DFT results

## ordered AlP0.5As0.5 (space group R3m, rhombohedral), (11-20) face, 6.0 Å thick film
HSE06@PBE results
E_vac − E_CBM: 4.86 eV

## AlAsGaN (space group P3m1, trigonal), (11-20) face, 7.1 Å thick film
DFT (PBEsol) results
E_vac − E_CBM: 4.49 eV

## BrPZn2 (space group R3m, rhombohedral), two-dimensional structure, number of layers: 1
DFT (r2SCAN) results
remark: doubtful
E_vac − E_CBM: 3.70 eV

## tungsten sulfoselenide (WSeS) (space group C2/m, monoclinic), two-dimensional structure, 2 layers thick
PBE+D3(BJ) results
E_vac − E_CBM: 3.76 eV

## HgSTeZn (space group P3m1, trigonal), (11-20) face, 4.3 Å thick film
DFT (r2SCAN) results
E_vac − E_CBM: 3.59 eV

## CdO2Pd (space group Pmna, orthorhombic), (110) face, 3.5 Å thick film
HSEsol results
E_vac − E_CBM: 4.60 eV

## ordered Ga0.5Al0.5As (space group Pmn21, orthorhombic), (100) face, 4.0 Å thick film
DFT (r2SCAN) results
E_vac − E_CBM: 3.62 eV

## ordered HfSe0.5S1.5, two-dimensional structure
hybrid DFT (HSE06) results
E_vac − E_CBM: 4.97 eV

## ordered PbS0.5Se0.5 (space group R-3m, rhombohedral), (11-20) face, 8.6 Å thick film
DFT (PBE) results
E_vac − E_CBM: 3.44 eV

## hafnium germanate (HfGeO4) (space group Cmmm, orthorhombic), (100) face, 9.8 Å thick film
optB86b-vdW results
E_vac − E_CBM: 7.33 eV

## alpha-cesium chloride, (110) face, 11.2 Å thick film
DFT (r2SCAN) results
E_vac − E_CBM: 0.53 eV

## ScInO3 (space group R3c), (11-20) surface, 8.1 Å film
DFT (PBEsol) results
E_vac − E_CBM: 4.50 eV

## LiOSV (space group R3m, rhombohedral), (11-20) face, 8.9 Å thick film
DFT (PBEsol) results
remark: doubtful: the cells may differ in a second way, such as a distortion that only some of them made, so their differences needn't come from the stated change
E_vac − E_CBM: 3.62 eV

## ordered Bi2S1.5Te1.5 (space group C2/m, monoclinic), two-dimensional structure, number of layers: 1
PBE+D3 results
E_vac − E_CBM: 4.96 eV

## B2InN3, neutral vacant N site (Va_{N}) in a sheet, 24-atom supercell
DFT (LDA) results
remark: doubtful
E_vac − E_CBM: 3.73 eV

## HfSSe (space group P21/m, monoclinic), two-dimensional structure, number of layers: 1
PBE+D3(BJ) results
E_vac − E_CBM: 5.03 eV

## HfO2 (space group P42/nmc), (100) surface, 9.0 Å film
DFT (PBE) results
E_vac − E_CBM: 1.95 eV
experiment: HfO2 (phase not stated): electron affinity 2.5 eV

## ordered CdSe0.5Te0.5 (space group P3m1, trigonal), (11-20) face, 9.1 Å thick film
DFT (r2SCAN) results
E_vac − E_CBM: 3.92 eV

## boron phosphide (BP) (space group P63/mmc, hexagonal), two-dimensional structure, 2 layers thick
hybrid DFT (HSE06) results
E_vac − E_CBM: 4.69 eV

## SrI2 (space group Pnma), (100) surface, 18.9 Å film
DFT (PBE) results
E_vac − E_CBM: 2.42 eV

## wurtzite CdSe (space group P63mc), (11-20) surface, 8.6 Å film
DFT (PBEsol) results
E_vac − E_CBM: 4.28 eV
experiment: CdSe (wurtzite, P63mc): electron affinity 4.95 eV (300 K)

## chalcopyrite copper gallium diselenide, (110) face, 5.9 Å thick film
PBE+D3(BJ) results
E_vac − E_CBM: 4.66 eV
experiment: CuGaSe2 (I-42d): electron affinity 4 eV

## Sn2Se3S, sheet
DFT (LDA) results
E_vac − E_CBM: 5.56 eV

## bismuth oxyselenide (Bi2O2Se) (space group I4/mmm, tetragonal), (101) face, 7.3 Å thick film
DFT (PBE) results
E_vac − E_CBM: 2.85 eV

## Bi2MnSe2Te2 (space group R-3m, rhombohedral), two-dimensional structure, number of layers: 1
DFT (PBE) results
E_vac − E_CBM: 4.54 eV

## BiSb3Te6 (space group Pm, monoclinic), two-dimensional structure, number of layers: 1
PBE+D3(BJ) results
E_vac − E_CBM: 4.20 eV

## MgS4SeZn4 (space group R3m, rhombohedral), (11-20) face, 7.7 Å thick film
DFT (PBEsol) results
E_vac − E_CBM: 3.55 eV

## zinc-blende ZnO, (110) face, 8.0 Å thick film
DFT (PBEsol) results
E_vac − E_CBM: 4.79 eV
experiment: ZnO (P63mc): electron affinity 4.3 eV (quoted as conduction band energy)

## antimony selenide (Sb2Se3) (space group Pnma, orthorhombic), two-dimensional structure, number of layers: 1
r2SCAN+D3(BJ) results
E_vac − E_CBM: 4.29 eV
experiment: Sb2Se3 (Pnma): electron affinity 4.15 eV

## wurtzite ZnSe (space group P63mc), (10-10) surface, 3.5 Å film
DFT (PBE) results
E_vac − E_CBM: 3.04 eV
experiment: ZnSe (cubic, F-43m): electron affinity 4.09 eV

## WMoTeSe3, sheet
DFT (PBEsol) results
remark: doubtful
E_vac − E_CBM: 3.56 eV

## zinc-blende indium phosphide, (110) face, 6.2 Å thick film
DFT (LDA) results
E_vac − E_CBM: 4.92 eV
experiment: electron affinity 4.4 eV ((110) face, derived from the photoelectric threshold)